1. La3InCu4O8 (R-3m): GGA-PBEsol (remark: doubtful) hole mass (harmonic mean over directions) 2.019 m_e
2. tetragonal Hf<sub>2</sub>TiN<sub>3</sub> (I4/mmm, No. 139): GGA-PBEsol volume 10.8 Å³ per atom
3. NaK2AlF6 (Fm-3m): HSE volume 13.6 Å³ per atom [observed: volume = 13.36 Å³/atom (diffraction)]
4. tetragonal InO (indium monoxide) (I4/mmm, No. 139): GW (G₀W₀@PBEsol) theoretical band gap 1.40 eV
5. In3GaN2SbP (Cm): LDA energy of formation -0.03 eV per atom
6. orthorhombic Tl<sub>3</sub>VO<sub>4</sub> (thallium(I) orthovanadate) (Imm2, No. 44), +1.5% [100] uniaxial strain: r²SCAN volume 19.8 Å³ per atom
7. rhombohedral Pb<sub>4</sub>S<sub>6</sub>SeTe (R3m, No. 160): PET-OMat-S (machine-learned potential) bulk modulus 13 GPa
8. tetragonal NbTi<sub>2</sub>InB (P4/mmm, No. 123): PET-OMat-S (machine-learned potential) (remark: without LO-TO splitting) top optical phonon 677 cm⁻¹
9. rhombohedral Mg<sub>3</sub>ZnGe<sub>2</sub>O<sub>8</sub> (R-3m, No. 166): GGA-PBEsol bulk modulus 172 GPa
10. tetragonal ZnGa<sub>6</sub>SnN<sub>8</sub> (P-42m, No. 111), at the lattice parameters of ZnAl<sub>6</sub>SnN<sub>8</sub>: mBJ theoretical band gap 2.12 eV
11. tetragonal BeLi<sub>2</sub>Cl<sub>4</sub> (I-42m, No. 121): PET-OMAD-S (machine-learned potential) volume 21.5 Å³ per atom
12. rhombohedral Pb<sub>3</sub>Sn<sub>2</sub>SeTe<sub>4</sub> (R3m, No. 160): r²SCAN (remark: doubtful: it includes the strain energy of another functional's geometry) energy of formation -0.43 eV per atom